Calculated properties

Within MACE-MPA-0 (machine-learned potential), Lu<sub>2</sub>Hf<sub>2</sub>O<sub>5</sub>Se<sub>2</sub> [I4/mmm, no. 139] is found to have a formation enthalpy of -3.17 eV atom⁻¹.
BaIrZnIn [R3m, no. 160] was studied in DFT-PBEsol, where its formation enthalpy equals -0.24 eV atom⁻¹.
Within DFT (r2SCAN), YTaO4 [Cmc21] is found to have a formation enthalpy of -3.51 eV atom⁻¹. As measured, YTaO4 (M' monoclinic, P2/c) has a formation enthalpy of -2067 kJ/mol (powder, 298 K, oxide melt solution calorimetry with literature oxide enthalpies).
SrLuAuS<sub>3</sub> [Cmcm, no. 63] was studied in DFT (LDA) (remark: doubtful: it includes the strain energy of another functional's geometry), where its formation enthalpy equals -1.64 eV atom⁻¹.
LuTaSe<sub>4</sub> [P2/c, no. 13] was studied in BEEF-vdW, where its formation enthalpy equals -1.00 eV atom⁻¹.
Within PET-OMAD-S+D3(BJ) (machine-learned potential), Cd<sub>2</sub>Al<sub>2</sub>Se<sub>3</sub>Te<sub>2</sub> [P-3m1, no. 164] is found to have a formation enthalpy of -0.45 eV atom⁻¹.
Within DFT (LDA), CaSi<sub>2</sub> [P4<sub>3</sub>32, no. 212] (remark: doubtful: it includes the strain energy of another functional's geometry) is found to have a formation enthalpy of -0.38 eV atom⁻¹. Experimentally, CaSi2 (C12, R-3m) has a formation enthalpy of -151 kJ/mol (298 K).
Be5Sc [P6/mmm] was studied in DFT-PBEsol, where its formation enthalpy equals -0.20 eV atom⁻¹.
Within r2SCAN+SOC, beta-RbSiH<sub>3</sub> is found to have a formation enthalpy of -0.19 eV atom⁻¹.
Within RPA@r2SCAN, TaAlB<sub>4</sub> [P6/mmm, no. 191] (remark: doubtful: it includes the strain energy of another functional's geometry) is found to have a formation enthalpy of -0.38 eV atom⁻¹.
Cs<sub>2</sub>NbF<sub>4</sub> [I4/mmm, no. 139] was studied in DFT (r2SCAN), where its formation enthalpy equals -2.50 eV atom⁻¹.
Within PET-OMAD-S (machine-learned potential), NaLiGa<sub>2</sub>S<sub>4</sub> [I-4, no. 82] is found to have a formation enthalpy of -0.99 eV atom⁻¹.